crystal	space group	system	experiment	functional	remark	volume per atom [Å^3/atom]
KLaSn2O6	I-42m	-1% biaxial strain in the (001) plane	-	PBEsol	-	13.1
Ti2MnFePd2Al2	P-4m2	-	-	mBEEF	-	13.5
SrSnO3	Imma	+1% biaxial strain in the (100) plane	unstrained SrSnO3 (Pnma): volume = 13.07 Å³/atom (diffraction)	r²SCAN	-	13.5
Au6CuAl2	C2/m	-	-	r²SCAN	-	16.4
Co4Fe3Ni	P-4m2	at 6 GPa	-	r²SCAN	-	10.9
C14H24Pb2	C2/m	-	-	r²SCAN+D3(BJ)	-	10.8
TiPdSi	P63mc	-	-	optB88-vdW	-	15.4
K2SrNb2O7	I4/mmm	-	-	MS2	doubtful: the pseudopotential, basis or grid may have caused an error	14.7
TaCoNi2	Amm2	+3% biaxial strain in the (001) plane	-	r²SCAN	-	12.3
Sc2ZrNiCu2Al3	Amm2	-	-	r²SCAN+rVV10	-	16.1
Rb2SnH5F	I4mm	-	-	HSE06	-	18.0
NaGeBiTe3	P3m1	+1% uniaxial strain along [0001]	-	PET-OMat-S (machine-learned potential)	-	31.9
La2HfRh4Ge3	P-4m2	-1% biaxial strain in the (100) plane	-	r²SCAN	-	19.0
Ag3HfRh8	P3m1	-	-	r²SCAN	-	15.7
Mn2Co2Pd2GaAl	P-4m2	-	-	r²SCAN	-	13.2
Cs4TaNb3N8	P-4	-	-	SevenNet-l3i5 (machine-learned potential)	-	22.0